Calculated properties

| formula | space group | functional | remark | result | measured |
|---|---|---|---|---|---|
| Co2TiSi | Fm-3m | BEEF-vdW | - | lattice constant a 5.761 Å | a = 5.743 Å |
| orthorhombic LaGaO3 | Pnma | DFT-r2SCAN | - | lattice constant a 5.501 Å; b-axis lattice constant 7.782 Å; c lattice constant 5.522 Å | a = 5.486, b = 7.764, c = 5.514 Å (diffraction, on the paper's own axes) |
| Fe2B2O5 | P-1 | BEEF-vdW | in its own antiferromagnetic order | magnetization M 0.00 μB per atom | - |
| FeNbSb half-Heusler | - | rev-vdW-DF2 | - | sound velocity, longitudinal 5.71 km/s; speed of sound (shear) 3.08 km/s; Debye temperature (Θ_D) 392 K | Debye temperature = 375 K (polycrystal, calorimetric, C/T vs T² fit below 11 K) |
| C14 Cr2Ti | - | RPBE | - | magnetization M 0.00 μB per atom | - |
| delafossite AgInO2 | R-3m | rVV10 | - | lattice constant a 3.338 Å; c lattice constant 19.199 Å | a = 3.277, c = 18.878 Å (diffraction) |
| Ta | Im-3m | revPBE | - | bulk modulus 191 GPa | bulk modulus = 200 GPa (298 K, isothermal) |
| In2La2BaS7 | Pbam | DFT-r2SCAN | - | formation energy per atom -1.84 eV per atom | - |